AlSnN2Br(100) slab in I-4m2, slab thickness = 7.4 Å by DFT-PBEsol → mean nearest-neighbour distance 2.000 Å, height difference between the highest and lowest nuclei in the film 6.345 Å, minimum distance between any two atoms 1.747 Å
ordered Hf0.5Zr0.5C(110) slab in P4/mmm, slab thickness = 11.5 Å by rev-vdW-DF2 → calculated band gap 0.00 eV
VSnO4(100) slab in Cmmm, slab thickness = 6.5 Å by PET-OMat-S (machine-learned potential) → surface energy per unit area 0.77 J/m²
rock-salt sodium chloride by DFT-PBEsol → V/N 21.9 A^3/atom; vs observed: volume = 22.43 Å³/atom (diffraction)
In6P5As in C222, Ge-for-P substitution (Ge_P) (site 1 of 3), with 10% germanium by DFT (LDA) (remark: doubtful) → total magnetic moment per cell 0.001 Bohr magnetons, highest spin magnetic moment among all atomic sites 0.000 Bohr magnetons
BeZn2S3 in P3m1, neutral Zn vacancy (site 1 of 2), 24-atom cell, from the pure elements by DFT-PBEsol → E_form 3.79 eV
LaYO3 (lanthanum yttrium oxide) in P3m1, (11-20) facet, slab thickness = 5.7 Å by DFT-PBEsol → mean nearest-neighbour distance 2.198 Å, height difference between the highest and lowest nuclei in the film 4.398 Å, minimum distance between any two atoms 2.062 Å
KRbAu2 in Fm-3m, neutral Rb-on-K antisite, 32-atom cell, from the pure elements by DFT (r2SCAN) (remark: doubtful) → E_form -0.03 eV